Mg3MnFe4Mo4O16 (Cm) was studied in r2SCAN+U, where its energy gain of the lowest magnetic state found (collinear or noncollinear) over the trial's own order equals 3.4 meV per magnetic atom, its noncollinear stabilization energy with the crystal structure held fixed equals 4.1 meV per magnetic atom, its angle between the closest noncollinear magnetic moments equals 70 °, its E(lowest collinear) − E(noncollinear) equals 3.4 meV per magnetic atom, its noncoplanar energy gain ΔE vs. the lowest collinear or coplanar spin arrangement equals 0.0 meV per magnetic atom and its energy gain of the most stable spin configuration, collinear or otherwise, over ferromagnetic alignment equals 203 meV per magnetic atom.
Ta3BC2 (I41/amd) was studied in r2SCAN, where its K_0 equals 318 GPa.
YCuNiS4 (Cm) was studied in r2SCAN+rVV10, where its density ρ equals 4.27 g cm⁻³, its decomposition energy (negative if stable) equals 123 meV atom⁻¹, its cohesive energy per atom equals 4.68 eV per atom and its DOS(E_F) equals 0.27 per eV per atom.
gallium (Immm) (spin polarisation off) was studied in r2SCAN, where its density ρ equals 5.71 g cm⁻³, its cohesive energy per atom equals 2.80 eV per atom and its DOS(E_F) equals 0.284 per eV per atom. As measured, Ga (complex, Cmce) has a density of 5.91 g/cm³ (298 K). As measured, Ga (pseudotetragonal, Cmce) has a cohesive energy of 64.9 kcal/mol (heat of sublimation).
The (103) surface of Mn3CoPd2 (P4/mmm) was studied in r2SCAN, where its surface energy γ equals 1.78 J/m^2.
Within r2SCAN, SrGa2GeSiO8 (C2/c) is found to have a density ρ of 4.00 g cm⁻³, a decomposition energy (negative if stable) of 24 meV atom⁻¹ and a cohesive energy per atom of 5.45 eV per atom.
chromium(III) fluoride (Pnma) was studied in r2SCAN+U, where its K_0 equals 27 GPa. Measurements on CrF3 (R-3c) find a bulk modulus of 29.2 GPa (high-pressure neutron powder diffraction).
BaZr2F10 (C2/c) was studied in r2SCAN, where its density ρ equals 4.24 g cm⁻³, its decomposition energy (negative if stable) equals 14 meV atom⁻¹ and its cohesive energy per atom equals 5.82 eV per atom. Experiment gives BaZr2F10 (β) a density of 4.35 g/cm³.
Within HSE06, Al2TeO6 (P42/mnm) is found to have a magnetization M of 0.00 μB/atom.
A (1 1 3) slab of Th4AuBi2As (P4/mmm) was studied in r2SCAN+rVV10, where its work function equals 3.64 eV.
Within r2SCAN+rVV10, AuRhGe2S6 (R-3m) (remark: the magnetic order is undecided) is found to have a maximum on-site magnetic moment of 0.32 Bohr magnetons, a magnetisation μ_0M of 0.05 T, an absolute spin polarisation at the Fermi level of 40 % and a ferromagnetic stabilization energy relative to the lowest competing magnetic order of 0.0 meV per magnetic atom.
Cs2MnCl6 (Fm-3m) was studied in r2SCAN+U+rVV10, where its K_0 equals 16 GPa.